First-principles data

Y4PdAuPb2 (Pm) (1 + 1 superlattice) was studied in OFR2, where its calculated VBM–CBM gap equals 0.0 eV. CaIrO3 (Cmcm) was studied in DFT (r2SCAN), where its volume equals 11 A^3/atom. In the lab, it shows a volume of 11.31 Å³/atom (205 K, diffraction).